Task: estimate the r²SCAN result for ScInN2 (space group No. 8).
Answer: volume 12 Å³/atom

Q: What does PBEsol give for a neutral nitrogen monovacancy (V_{N}) (site 1 of 8) in SiGe5N8 (space group No. 6) (28-atom supercell, referenced to the pure elements) (remark: doubtful: it includes the strain energy of another functional's geometry)?
A: The formation energy is 3.7 eV.

Q: What does PBEsol give for a Ti2HfCN2(110) slab (space group No. 139) (6.6 Å thick film)?
A: The density of states within about 0.2 eV of the Fermi level is 0.279 states/eV per atom.

In experiments on Fe (γ, Fm-3m), the work function is 4.31 eV (thermionic).
Q: What does PBE give for a fcc iron(110) slab (space group No. 225) (7.4 Å thick film)?
A: The work function is 3.9 eV.

Q: What does PBE give for gold replacing calcium (Au_{Ca}) in CaCdF4 (space group No. 166) (1 out of 4)?
A: The substitution energy is 10.0 eV.

Q: What does PBEsol give for Mg2MnB6 (space group No. 12)?
A: The density of states within about 0.4 eV of the Fermi level is 0.332 states/eV per atom, the spin polarisation near the Fermi level is 3.53 % and the largest spin moment on one atom is 2.283 μB.

Experiment gives the (110) surface of Mo (Im-3m) a work function of 4.95 eV ((110) face).
Task: estimate the LDA result for the (110) surface plane of Mo (molybdenum) (space group No. 229) (4.4 Å thick film).
Answer: work function 4.7 eV

Q: What does PBE give for defect chalcopyrite CdAl2Te4?
A: The formation energy is -0.5 eV/atom.

Task: estimate the PBE result for V3B4 (space group No. 71).
Answer: calculated band gap 0.0 eV

Experiment gives Al0.2Ga0.8As (alloy, F-43m) a band gap of 1.7 eV (film, host layers of quantum well solar cell).
Task: estimate the HSE06@PBE result for a Ga4AlAs5(100) slab (space group No. 44) (6.0 Å thick film).
Answer: calculated band gap 0.8 eV

Task: estimate the r²SCAN result for GeSb2Se4 (space group No. 160).
Answer: calculated widest gap near the Fermi level 0.417 eV and calculated gap between filled and empty levels 0.417 eV

Q: What does WC give for a HfZrSi2(010) slab (space group No. 11) (3.8 Å thick film) (remark: doubtful: it includes the strain energy of another functional's geometry)?
A: The surface energy is 2.2 J/m2.

Task: estimate the GFN1-xTB (tight binding) result for In3AlN4 (space group No. 6).
Answer: elastic Debye temperature 318.1 K

Task: estimate the RPBE result for a Hf3TiNb2N6(100) slab (space group No. 12) (6.7 Å thick film) (remark: doubtful: it includes the strain energy of another functional's geometry).
Answer: surface energy 1.2 J/m2

Task: estimate the HSE06@PBE result for a thin film exposing the (10-10) face of Sr2MgH6 (with a thickness of about 9 Å, orientation given in the ordered crystal's own axes).
Answer: calculated band gap 2.4 eV

Q: What does SevenNet-0 (machine-learned potential) give for a neutral phosphorus monovacancy (V_{P}) in Ga4PAs3 (space group No. 121) (32-atom supercell, referenced to the pure elements) (remark: doubtful)?
A: The formation energy is 2.8 eV.